First-principles data

compound & symmetry & method & result & experiment \\
\hline
Y2Ni2Si & Immm & PET-OMat-S (machine-learned potential) & shear modulus (Hill average) 37.56 GPa; Young's modulus (Hill average) 99.58 GPa; Poisson's ratio (Hill average) 0.326; longitudinal speed of sound in a polycrystal 4.933 km/s; transverse speed of sound in a polycrystal 2.507 km/s; elastic Debye temperature 319.4 K & - \\
AgBi3O6 & P2/m, no. 10 & HSE & calculated smallest direct gap 1.694 eV & - \\
ordered Cd0.5Hg0.5Te & I-42d, no. 122 & vdW-DF3-opt2 & volume 35.6 Å³ per atom & - \\
ordered Ba0.75Ca0.25Se & P4/mmm, no. 123 & LDA & hole mass (harmonic mean over directions) 0.457 m_e & - \\
Mo2Sn3Sb & Fmm2, no. 42 & PET-OMat-S (machine-learned potential) & volume 21.0 Å³ per atom & - \\
KGaGe & P63/mmc, no. 194 & HSE12s & calculated smallest direct gap 0.976 eV & - \\
A15 V3Sn & - & r²SCAN & lattice constant a 4.935 Å; density 7.502 g/cm³; mean distance to the nearest neighbour 2.540 Å; shortest distance from Sn to its first shell of neighbours 2.759 Å; longest distance from Sn to its first shell of neighbours 2.759 Å & a = 4.96 Å (X-ray diffraction) \\
hafnon (HfSiO4) & - & SevenNet-l3i5 (machine-learned potential) & lowest optical phonon at the zone centre (negative if imaginary) 137.9 cm⁻¹ & - \\